r2SCAN+rVV10 predicts that tin carbide [P-3m1, no. 164] has a formation enthalpy of 0.1 eV/atom.
PBEsol+DMFT at 600 K with a fixed double counting, paramagnetic gives antiperovskite MgCo3C [Pm-3m, no. 221] (double counting: fixed, bands: pbesol, kelvin: 600) a DMFT gap in the paramagnetic phase of 0.0 eV, a m*/m_DFT from DMFT of 2.00, a DMFT-calculated electronic heat capacity coefficient per f.u. of 24.3 mJ/(mol K²), a largest dynamically screened local magnetic moment along a single axis in the paramagnetic phase (DMFT) of 0.38 μ_B and a largest instantaneous local magnetic moment along one axis from DMFT of 1.44 μ_B.
r2SCAN+U predicts that Mg11Mn8Fe2Ge8VO40 [R-3m] (remark: the magnetic order is undecided) has a magnetic moment per atom of 0.2 Bohr magnetons per atom.
r2SCAN+U predicts that CsFe3Mo2O11 [P321] has a spin-spiral energy gain over the lowest collinear state of 0.0 meV per magnetic atom, a spin-spiral twist rate q of 0 ° per nm and an angular deviation δθ from collinearity for the nearest twisted spin pair in the magnetic spiral of 0.00 °.
DFT (r2SCAN) predicts that Ge1 Hf2 Mn3 [R-3m, no. 166] has a shear modulus of 95 GPa and a Young's modulus (Y) of 213 GPa.
PET-MAD, harmonic, on a structure that the potential relaxed and DFT didn't gives Cu1 Pd1 Te3 [P-3m1, no. 164] a wavenumber of the lowest-lying q = 0 optical phonon computed with an ML potential (negative for an unstable mode) of 16 cm^-1, an ω_max(Γ) (MLIP, no LO-TO splitting) of 201 cm^-1, a phonon ω_min over cell-doubling q (ML potential, < 0 if imaginary) of 9 cm^-1, a wavenumber of the largest imaginary mode from a machine-learned force field (written as negative, 0 if absent) of 0 cm^-1, an upper limit of the phonon spectrum predicted by an ML potential of 201 cm^-1 and a mean phonon frequency ⟨ω⟩ (MLIP) of 118 cm^-1.
r2SCAN+rVV10 predicts that Bi2 Fe1 W1 [P-3m1, no. 164] (remark: the magnetic order is undecided) has a magnetic moment per atom of 0.6 Bohr magnetons per atom.
r2SCAN+rVV10 predicts that Y2MoO5(O2) [P2/c] has a magnetic moment per atom of 0.0 Bohr magnetons per atom.
r2SCAN+U gives Mo2 O6 V1 [P42/mnm, no. 136] a density of 5.70 g/cc and a D(EF) of 0.196 per eV per atom.
DFT (r2SCAN) gives I3 Na1 Sr1 [R-3, no. 148] a mean atomic volume of 43 Å³ per atom.
optB86b-vdW predicts that alpha-BeCl2 [Ibam] has a mean atomic volume of 22 Å³ per atom. Experiment gives it a volume of 22.58 Å³/atom (diffraction).
DFT (r2SCAN) gives Bi3 Hf1 Ir4 O14 [R-3m, no. 166] (remark: the magnetic order is undecided) a maximum on-site magnetic moment of 0.06 μ_B, a magnetization of 0.02 T, an unsigned degree of spin polarisation at EF of 14 % and a min(E_non-FM) − EFM of 1 meV per magnetic atom.